At the r²SCAN+U+rVV10 level, FeZnCl4 [R-3m] shows a volume of 21.2 A^3/atom.

At the r2SCAN level, HfV$_2$S$_4$ [C2/m, no. 12] shows a largest atomic magnetic moment of 2.11 μB and a saturation magnetization of 0.00 T.

According to PBEsol, Ti$_4$FeGe$_3$ [I4/mcm, no. 140] has a net magnetic moment μ of 0.00 μB/atom.

According to r2SCAN, EuCuSi [P6$_3$/mmc, no. 194] has a modulus of elasticity in shear of 38 GPa and a Young modulus of 97 GPa.

Experiment gives Na3NbO4 (C2/m) a volume of 12.25 Å³/atom (300 K, diffraction). According to r2SCAN, Na3NbO4 [P2/c] has a volume of 12.0 A^3/atom.

At the r2SCAN level, EuRhPd [Imma, no. 74] shows a formation energy of -0.60 eV/atom.

According to r²SCAN+U, Ba$_2$FeNbO$_6$ (barium iron niobate) [Fm$\bar{3}$m, no. 225] has a formation energy of -2.93 eV/atom.

At the r²SCAN+rVV10 level, U$_2$O$_3$Cl$_4$ [P2/m, no. 10] shows a largest atomic magnetic moment of 0.89 μB, a saturation magnetization of 0.00 T and an energy of the lowest non-ferromagnetic order relative to the ferromagnetic state of -12 meV per magnetic atom.

At the PBE level, CeRuSi [P4/nmm] shows a formation energy of -0.75 eV/atom.

At the r²SCAN+rVV10 level, NaHg2O2I [Cccm] shows a modulus of elasticity in shear of 11 GPa and a Young modulus of 31 GPa.

According to r2SCAN, CaCu3S4 [P-3m1] has a mass density of 3.91 g cm⁻³, an energy relative to competing phases of 166 meV/atom, a cohesive energy of 3.86 eV/atom and a DOS at the Fermi level of 0.42 per eV per atom.

According to r2SCAN, NaTiVO$_4$ [P2$_1$/m, no. 11] has a largest atomic magnetic moment of 1.41 μB, a saturation magnetization of 0.00 T and an energy of the lowest non-ferromagnetic order relative to the ferromagnetic state of -79.2 meV per magnetic atom.